Calculated properties

HSE06 gives Ta7Mo (space group No. 65) an average volume per atom of 18 A^3/atom.
r²SCAN+rVV10 gives Pb2O3 (space group No. 14) (+3% strain applied along the [100] axis) an average volume per atom of 16 A^3/atom. Experimentally, unstrained Pb2O3 (P21/c) has a volume of 15.28 Å³/atom (diffraction).
PBEsol gives BaSrZnF6 (space group Imm2) an average volume per atom of 15 A^3/atom.
LDA gives B3 MgS an average volume per atom of 22 A^3/atom. Experimentally, MgS (Fm-3m) has a volume of 17.61 Å³/atom (diffraction).